DFT results

2H-BaNiO3 (space group P6_3/mmc), Ti_Ni defect, 1 in 6 by PBEsol -> energy of substitution -6.57 eV
(1 0 0) orthorhombic ScZr2Co surface (space group Pnma), 12.3 Å film by HSE06 (remark: doubtful: it includes the strain energy of another functional's geometry) -> surface formation energy 1.85 J m⁻²
wurtzite GaAs (space group P6_3mc), Ag_Ga defect, 1 in 18 by LDA (remark: doubtful: it includes the strain energy of another functional's geometry) -> energy of substitution 1.89 eV
CuAgSb2S4 (space group Pmn21) by PBEsol -> electron band mass 0.57 m0
orthorhombic Cu3AsS4 (space group Pmn2_1) by PBEsol -> unit-cell edge length a 7.327 Å, b-axis lattice constant 6.356 Å, c 6.081 Å; vs observed: a = 7.399, b = 6.428, c = 6.145 Å (single crystal, 293 K, single-crystal XRD, on the paper's own axes)
Ca2ScOsO6 (space group P21/c) by HSE06 (remark: not the ground state) -> unit-cell edge length a 5.448 Å, b-axis lattice constant 5.604 Å, c 9.492 Å
orthorhombic Au13Cu3 (space group Amm2), neutral Vac_Au defect (site 2 of 7), 32-atom cell by r²SCAN -> average outward movement of the atoms coordinating the defect site -0.067 Å, displacement d_max of the most displaced host atom 0.129 Å
Sr2PdZnAl6 (space group R-3), Pb substituting for Al, 1 in 24 by PBEsol -> energy of substitution 0.81 eV
trigonal Mg3Y3AuAgCu (space group P3), neutral B_i defect, 27-atom cell, from the pure elements by HSE06 (remark: doubtful: it includes the strain energy of another functional's geometry) -> energy of formation 1.06 eV
orthorhombic HfMoO4 (space group Cmmm), neutral Vac_O defect (next to 1 Hf and 2 Mo), 24-atom cell by LDA -> mean density of states in a window of roughly ±0.4 eV centred on E_F 0.788 states/eV per atom, total spin moment m_s of the cell 0.001 μB, highest spin moment of any atom 0.000 μB
triclinic Sr4Zr4O11 (space group P1), Y_Zr defect (site 4 of 4), 1 in 8 by SevenNet-0+D3(BJ) (machine-learned potential) -> energy of substitution -0.73 eV
tetragonal YbPb (space group P4/mmm) by PET-OMat-S (machine-learned potential) -> formation energy per atom -0.38 eV per atom; vs observed: formation enthalpy -116.9 kJ/mol (298 K, Knudsen effusion mass spectrometry)